Si2GeSn (R3m), neutral Si interstitial, 28-atom cell, from the pure elements by PET-MAD-S 1.6 (machine-learned potential) -> formation energy 3.19 eV
B1 PbSe (001), 6.2 Å film by GGA-PBE -> conduction band minimum below the vacuum level 3.31 eV [experiment: PbSe (Fm-3m): electron affinity 4.2 eV]
LaPt₂Si₂ (P4/nmm) by GGA-PBE -> unit-cell parameter a 4.323 Å, c-axis lattice parameter 9.887 Å [experiment: a = 4.291, c = 9.836 Å (polycrystal, 295 K, powder X-ray diffraction)]
CrB-type CaSi (001) (Cmcm), 9.7 Å film by r2SCAN+D3(BJ) (remark: doubtful: it includes the strain energy of another functional's geometry) -> surface energy γ 0.97 J m⁻²
PbSi₄Ge₅ (Cm), point defect V_Ge⁰ (site 4 of 5), 30-atom cell by LAK -> mean density of states in a window of roughly ±0.4 eV centred on EF 0.195 states/eV per atom
MoPAs (010) (Cmc2₁), 5.8 Å film by GGA-PBEsol (remark: doubtful: it includes the strain energy of another functional's geometry) -> surface energy γ 1.23 J m⁻²
beta-SnF₂ (001) (P2₁2₁2₁), 8.2 Å film by GGA-PBEsol (remark: doubtful: the cells may differ in a second way, such as a distortion that only some of them made, so their differences needn't come from the stated change) -> ionization potential (IP) 5.81 eV
Ta3Nb5N8 (Pm) by DFT-LDA -> mean density of states in a window of roughly ±0.4 eV centred on EF 0.195 states/eV per atom